DFT results

- rhombohedral KNbO₃ (R3m): SCAN CBM effective mass 0.82 m_e
- InAlO₃ (R3̄c): MACE-MPA-0+D3(BJ) (machine-learned potential) frequency of the lowest Γ-point optical mode (negative values denote imaginary frequencies) -142.8 cm⁻¹
- FeGeSi (Ima2), +5.4% shear strain between [001] and [100]: PBE net spin moment 0.3 μB per atom
- trigonal Se, -0.5% biaxial strain in the (0001) plane: MACE-MPA-0+D3(BJ) (machine-learned potential) (remark: doubtful: it relaxed to a cell whose proportions differ from the given one's by over 8%) volume 29 Å³/atom [expt.: unstrained Se (P3221): volume = 27.10 Å³/atom (diffraction)]
- SnGe₃Se₄ (Pm): LDA volume 23 Å³/atom
- SbNiS₃ (C2/m), at 3 GPa: rVV10 unit-cell edge length a 6.684 Å, b lattice parameter 10.62 Å, c 5.970 Å, mass per unit volume 4.749 g/cc, mean distance to the closest neighbouring atom 2.369 Å, shortest center-to-vertex distance in the S coordination polyhedron 2.316 Å
- Fe₇Co (P6̄m2), at 4 GPa: r²SCAN volume 10 Å³/atom
- Zn6CN2Te (Pmn21): PET-MAD-S 1.6 (machine-learned potential) frequency of the lowest Γ-point optical mode (negative values denote imaginary frequencies) 34.61 cm⁻¹
- BaCd₄La (F4̄3m): PBEsol DOS near EF (about ±0.2 eV) 0.685 states/eV per atom
- SnGeSiN₄ (Pm), +4.5% biaxial strain in the (100) plane, other dimensions held: PBE mean distance to the closest neighbouring atom 1.872 Å, shortest center-to-vertex distance in the Sn coordination polyhedron 2.045 Å, largest Sn–ligand distance in the first coordination shell 2.175 Å
- Pb₂SbNbTe₆ (P3̄m1): r²SCAN (remark: doubtful: it includes the strain energy of another functional's geometry) formation energy 0.0 eV/atom
- ScIn₂GaN₄ (P3m1), at 7.5 GPa: PET-OMAD-S+D3(BJ) (machine-learned potential) volume 13 Å³/atom
- WMoIrPt (Pmm2): PBEsol volume 15 Å³/atom
- NbSi₃C₂Ge₂ (P3m1): GFN1-xTB (tight binding) DOS near EF (about ±0.2 eV) 0.669 states/eV per atom
- Sr₂FeOsO₆ (P4/mmm): PBE volume 12 Å³/atom
- NaLiMg2F6 (Amm2): r²SCAN unit-cell edge length a 7.252 Å, b lattice parameter 2.940 Å, c 9.606 Å, mass per unit volume 3.122 g/cc, mean distance to the closest neighbouring atom 1.999 Å, shortest center-to-vertex distance in the Na coordination polyhedron 2.239 Å
- tetragonal TlSe (I4/mcm): PBE calculated band-gap energy 0.2 eV [expt.: band gap = 0.74 eV (298 K)]
- La₃CoSnO₈ (Cmcm): PBE+U unit-cell edge length a 6.108 Å, b lattice parameter 16.94 Å, c 7.631 Å
- Zr₂GeSi₃ (C2): PBEsol mass per unit volume 5.671 g/cc, mean distance to the closest neighbouring atom 2.662 Å, unit-cell edge length a 5.107 Å, b lattice parameter 8.671 Å, c 5.163 Å, β (conventional cell) 119.6 deg
- HfSiC2 (P63mc), +1.6% biaxial strain in the (0001) plane, other dimensions held: HSE06 calculated Eg (direct) 2.027 eV
- WAlN₂ (P3m1): rSCAN DOS near EF (about ±0.2 eV) 0.653 states/eV per atom, ⟨vF⟩ 2.427 10⁵ m/s
- Sc₂GaAlO₆ (Cm), -1% uniaxial strain along [100]: PBEsol unit-cell edge length a 11.58 Å, b lattice parameter 3.115 Å, c 5.837 Å, mass per unit volume 4.473 g/cc, mean distance to the closest neighbouring atom 1.909 Å, shortest center-to-vertex distance in the O coordination polyhedron 1.785 Å
- AlTaO₄ (Cmmm), at 3 GPa: GW (G₀W₀@PBE) calculated Eg (direct) 3.546 eV
- CuLi2Sb (Fm-3m): r²SCAN formation energy -0.3 eV/atom